DFT results

According to mBJ, AlHfTaO6 (No. 102) has a hole mass (harmonic mean over directions) of 1.998 m_e. According to MVS, CdZn5Se2Te4 (No. 156) (lattice parameters set to MgZn5Se2Te4 values) has a hole mass (harmonic mean over directions) of 0.462 m_e. According to r²SCAN+rVV10, ZnGeIn2O5 (No. 156) (remark: doubtful) has a hole mass (harmonic mean over directions) of 1.644 m_e. At the r²SCAN+D3(BJ) level, SnCl3Br (No. 31) (at a pressure of 1 GPa) shows a hole mass (harmonic mean over directions) of 1.668 m_e. At the DFT-LDA level, beta-gallium(III) nitride (uniaxially strained by +0.8% along [110]) shows a hole mass (harmonic mean over directions) of 0.367 m_e, an energy relative to the unstrained cell of 0.555 meV/atom and a uniaxial stress, positive in tension of 2.218 GPa. In the lab, unstrained GaN (zincblende, wurtzite) shows a hole mass of 0.6 m_e (300 K). According to MS2, MgIn2Se2S2 (No. 5) has a hole mass (harmonic mean over directions) of 0.534 m_e. According to DFT-LDA, HfSnPt2S8 (No. 10) (remark: doubtful) has a hole mass (harmonic mean over directions) of 1.301 m_e. At the DFT (PBEsol) level, Ta4Co5P5 (I-4) (at 4 GPa) shows a hole mass (harmonic mean over directions) of 2.392 m_e. According to TASK, NaBa2O6At (No. 225) (remark: doubtful) has a hole mass (harmonic mean over directions) of 1.886 m_e. At the DFT (PBEsol) level, Pb3ZrHf2O9 (No. 8) (remark: doubtful) shows a hole mass (harmonic mean over directions) of 0.826 m_e. According to DFT (PBEsol), CsAgCdSe2 (I-4m2) has a hole mass (harmonic mean over directions) of 0.410 m_e, a shear modulus (Hill average) of 13.66 GPa, a Young's modulus (Hill average) of 35.28 GPa, an elastic constant C11 of 62.54 GPa and an elastic constant C12 of 13.68 GPa. According to HLE16, LaYO3 (lanthanum yttriate) (No. 74) (remark: doubtful) has a hole mass (harmonic mean over directions) of 1.577 m_e. According to DFT (PBEsol), WTeO6 (No. 65) (biaxial ε∥ = +0.8%, (100) plane) (remark: doubtful) has a hole mass (harmonic mean over directions) of 1.688 m_e. According to vdW-DF2, Cu3TaSe4 (copper tantalum selenide) (No. 121) (remark: doubtful) has a hole mass (harmonic mean over directions) of 1.937 m_e. According to WC, SrSe (Pm-3m) (on the lattice of BaSe) has a hole mass (harmonic mean over directions) of 0.386 m_e. According to revTPSS, USrO4 (R-3m) has a hole mass (harmonic mean over directions) of 1.434 m_e. According to DFT (PBEsol), BaLaNS (No. 29) has a hole mass (harmonic mean over directions) of 1.719 m_e. At the GLLB-SC level, fcc argon (biaxial ε∥ = -0.8%, (111) plane) (remark: doubtful) shows a hole mass (harmonic mean over directions) of 4.122 m_e. At the GLLB-SC level, InGaP2 (No. 156) (biaxial ε∥ = -0.75%, (0001) plane) shows a hole mass (harmonic mean over directions) of 0.262 m_e. According to optB86b-vdW, α-lead monoxide has a hole mass (harmonic mean over directions) of 2.874 m_e. At the DFT (r2SCAN) level, ZnGaAlSe4 (I-4) shows a hole mass (harmonic mean over directions) of 0.405 m_e. At the vdW-DF-cx level, RbCdCO3H (No. 187) (remark: doubtful) shows a hole mass (harmonic mean over directions) of 4.000 m_e. At the DFT (r2SCAN) level, AuScO2 (R-3m) (on the lattice of AgScO2) shows a hole mass (harmonic mean over directions) of 0.412 m_e, a shear modulus (Hill average) of 48.48 GPa, a Young's modulus (Hill average) of 131.1 GPa, an elastic constant C11 of 218.9 GPa and an elastic constant C12 of 77.49 GPa. According to DFT-LDA, AlBNP (No. 12) (at a pressure of 10 GPa) has a hole mass (harmonic mean over directions) of 0.495 m_e. At the r²SCAN+rVV10 level, LiMgSeH (No. 166) shows a hole mass (harmonic mean over directions) of 0.755 m_e. According to r²SCAN+D3(BJ), HfO3 (No. 63) (+1% (010) biaxial strain, out-of-plane dimension fixed) (remark: doubtful) has a hole mass (harmonic mean over directions) of 3.357 m_e. At the DFT (PBEsol) level, TlCaSbBr6 (P312) shows a hole mass (harmonic mean over directions) of 1.263 m_e, a shear modulus (Hill average) of 4.99 GPa, a Young's modulus (Hill average) of 13.48 GPa, an elastic constant C11 of 27.69 GPa and an elastic constant C12 of 17.26 GPa. According to GLLB-SC, SiP2O6F2 (No. 147) (biaxial ε∥ = +1.5%, (0001) plane) (remark: doubtful) has a hole mass (harmonic mean over directions) of 3.115 m_e. According to DFT (r2SCAN), Li2PbNb2O7 (I4/mmm) has a hole mass (harmonic mean over directions) of 1.005 m_e. According to DFT (r2SCAN), Y2PdZnO6 (No. 148) has a hole mass (harmonic mean over directions) of 1.740 m_e. According to DFT-LDA, C23H6F10O2S2 (No. 2) (at a pressure of 2 GPa) (remark: doubtful) has a hole mass (harmonic mean over directions) of 2.243 m_e. According to GLLB-SC, FeSi2 (iron disilicide) (No. 64) (biaxial ε∥ = -1%, (010) plane) has a hole mass (harmonic mean over directions) of 0.257 m_e. Measurements on unstrained FeSi2 (Cmce) find a hole mass of 0.9 m_e (multi-band fit to Udono's measured conductivity).